First-principles data

Formula; Symmetry; Case; Theory; Remark; V/N [Å³/atom]; measured
D019 SnFe3; -; [1-100] axis strained uniaxially by +1%; PET-OMat-S (machine-learned potential); -; 14.0; unstrained SnFe3 (P63/mmc): volume 13.98 Å³/atom (diffraction)
V4N2AsSb; P-6m2; -; HSE03; -; 12.3; -
Sn2LaSb; P4/mmm; -; MACE-MPA-0 (machine-learned potential); -; 28.0; -
Si3GeSn2; I-4m2; -; GFN1-xTB (tight binding); -; 25.7; -
PdCaBa; P21/m; -; vdW-DF3-opt2; -; 35.8; -
Ti6InSn2; P-62m; -; OFR2; -; 18.7; -
Na2Te5; C2/m; -; PET-OMAD-S (machine-learned potential); doubtful: it relaxed to a cell whose proportions differ from the given one's by over 8%; 32.3; -
HfBi2SrO6; R3; at p = 6 GPa; HSE06; -; 14.7; -
3C-OsBaO3; -; at p = 4 GPa; CHGNet 0.3.0 (machine-learned potential); -; 13.1; -
FeEu2H6; Fm-3m; -; N12; -; 10.2; -
Ca2AgIn; P4/mmm; -; MS0; -; 27.1; -
CsRbKAt3; C2/m; -; optB88-vdW; -; 53.7; -
Au4ScHfMg2Sr2; C222; -; LDA; -; 22.9; -
Mg2BaO3; P-3m1; -; GGA-PBEsol; -; 12.7; -
cubic Mg2Si; -; [001] axis strained uniaxially by -1.2%; LDA; -; 20.6; unstrained Mg2Si (Fm-3m): volume 21.22 Å³/atom (diffraction)
LaCuSb; P63/mmc; -; r²SCAN; -; 24.8; -
KCs2OI; P4/mmm; -; r²SCAN; -; 37.6; -
SrMoSe4; I41/a; -; r²SCAN+D3(BJ)-ATM; -; 29.4; -
MgCdS2; Pmn21; [001] axis strained uniaxially by -1.2%; r²SCAN+D3(BJ)-ATM; -; 23.6; -
AgCoBa2C; P4/mmm; at p = 1.5 GPa; MACE-MPA-0 (machine-learned potential); -; 24.8; -
LaSeBr; P4/nmm; -; r²SCAN+D3(BJ); -; 27.3; -
Mo3Nb; Immm; -; r²SCAN; -; 16.2; -
h-BN; P63/mmc; at 8 GPa; GFN1-xTB (tight binding); -; 7.6; BN (P63/mmc) at ambient pressure: volume 9.04 Å³/atom (diffraction)
Zr4Si3GeTe2Se2; Fmm2; -; r²SCAN; -; 21.2; -